Calculated properties

According to PBEsol, ZrPdCoSi2 (space group F222) (ordered, space group I-4m2) has a density of states within about 0.4 eV of the Fermi level of 0.622 states/eV per atom.
According to HLE17, Sn2PtCo2Pd (space group P3m1) (in the PdCo2PtGe2 lattice) has a density of states within about 0.2 eV of the Fermi level of 0.579 states/eV per atom.
At the rVV10 level, C7H5IO2 (space group P2_1) (under an applied pressure of 4.5 GPa) (remark: without LO-TO splitting) shows a top optical phonon of 3171 cm⁻¹.
According to MACE-MPA-0 (machine-learned potential), FeNi2Pd4Co (space group P4mm) (remark: without LO-TO splitting) has a top optical phonon of 226 cm⁻¹.
According to HSE06, TiBi2CaO6 (space group R3) (under an applied pressure of 8 GPa) has a change in volume of -8.131 %.
According to r2SCAN, Heusler Ni2MnSb has a bulk modulus of 149 GPa.
At the MACE-MPA-0 (machine-learned potential) level, Cs2NaMnH6 (space group P-3m1) (+3% biaxial strain in the (0001) plane) shows a volume of 19.9 Å³ per atom.
At the PBEsol+D3 level, GeBr4 (space group C2/c) (at 8 GPa) shows a mean electron mass of 0.81 electron masses.
According to HSE06, Ge5S2SeTe2 (space group C2/m) has a calculated band gap of 0.46 eV.
At the PET-OMat-S (machine-learned potential) level, Co4Mn3 (space group I4mm) shows a lowest optical phonon at the zone centre (negative if imaginary) of 120.1 cm⁻¹.
At the HSE06 level, Ag2Rb5KBr4 (space group C2/m) (-1.5% uniaxial strain parallel to [100]) shows a lattice constant a of 8.511 Å, a lattice constant b of 15.16 Å, a lattice constant c of 8.686 Å, a density of 3.156 g/cm³, a mean distance to the nearest neighbour of 3.462 Å and a shortest distance from Rb to its first shell of neighbours of 3.449 Å.
According to SCAN+rVV10, AlIn3Sb4 (space group P2/m) has a density of states within about 0.2 eV of the Fermi level of 0.575 states/eV per atom.
Experiment gives ZrTe2 (P-3m1) a formation enthalpy of -1.016 eV/atom (powder, 298.15 K, fluorine combustion calorimetry). At the RPA@r²SCAN level, ZrTe2 (space group R-3m) shows an energy of formation of -0.99 eV per atom.
At the PBEsol level, ZnLi3Co8Ge4 (space group I4/mmm) shows a volume of 11.1 Å³ per atom.
At the PBEsol level, ZrHf3Sb4O2 (space group Amm2) shows a density of states within about 0.2 eV of the Fermi level of 0.187 states/eV per atom.
Experimentally, C16H10O4S10 (P-1) at ambient pressure has a volume of 13.41 Å³/atom (110 K, diffraction). At the HSE06+D3(BJ) level, C16H10O4S10 (space group P-1) (at 1 GPa) (remark: doubtful: the cell isn't fully relaxed) shows a volume of 12.3 Å³ per atom.
According to AK13, akimotoite (MgSiO3) (space group R-3) (-3% uniaxial strain parallel to [1-100]) has a mean electron mass of 0.48 electron masses.
In experiments on unstrained As2S3 (phase not stated), the smallest direct gap is 2.8 eV (single crystal, absorption). At the r²SCAN+D3(BJ) level, orpiment (As2S3) (space group P21/c) (-2.4% uniaxial strain along [001]) shows a calculated smallest direct gap of 2.390 eV.
At the DD-r²SCANH level, CaCsSbCl6 (space group P312) ((0001) in-plane biaxial strain of -0.5%) shows an onset of strong absorption (10 per μm) of 5.997 eV, a reflectance at 589 nm of 6.471 %, a refractive index at 589 nm of 1.682, an extinction coefficient at 589 nm of 0.000, a refractive index at 193 nm of 1.841 and an extinction coefficient at 193 nm of 2.001.
At the r2SCAN level, In2Ag2MgSr (space group P-3m1) ((0001) in-plane biaxial strain of -0.5%) shows a volume of 24.7 Å³ per atom.
According to r²SCAN+rVV10, Ir3FeHf2 (space group Cmmm) has a density of states within about 0.2 eV of the Fermi level of 0.465 states/eV per atom, a spin polarisation near the Fermi level of -41.33 % and a largest spin moment on one atom of 2.933 μB.
At the PET-OMAD-S+D3(BJ) (machine-learned potential) level, SiSSe (space group P21/c) (+2% uniaxial strain along [001]) shows a volume of 22.8 Å³ per atom.
At the r2SCAN level, GaSrP2O8 (space group C2/m) shows an energy of formation of -2.49 eV per atom.
Measurements on unstrained Rh (Fm-3m) find a density of 12.41 g/cm³ (at STP). At the r2SCAN level, Rh (-1% uniaxial strain parallel to [110]) shows a density of 12.53 g/cm³, a mean distance to the nearest neighbour of 2.660 Å, a shortest distance from Rh to its first shell of neighbours of 2.660 Å, a longest distance from Rh to its first shell of neighbours of 2.689 Å and a mean transverse strain of 0.237 %.